Simulation summary

When BiCs3F6 (P42/m) is calculated with r2SCAN meta-GGA, the volume is 28.8 Å³ per atom. We ran r²SCAN+D4 on SiHF3 (trifluorosilane) (R3m) and found that its volume is 14.5 Å³ per atom. We ran GGA-PBE on Li2SO4 (dilithium sulfate) (Cmcm) and found that its volume is 10.2 Å³ per atom. As measured, Li2SO4 (P21/c) has a volume of 11.70 Å³/atom (diffraction). We ran r2SCAN meta-GGA on Fe3Ge3Ni6O16 (C2) and found that its volume is 10.1 Å³ per atom.